| Formula | Symmetry | Theory | Volume [Å³/atom] | experimental value |
|---|---|---|---|---|
| Bi2Li3Tb | P-3m1, #164 | HSE06 | 22.6 | volume 22.48 Å³/atom (200 K, diffraction) |
| K4Na2PSb | P-6m2, #187 | HSE06 | 34.2 | - |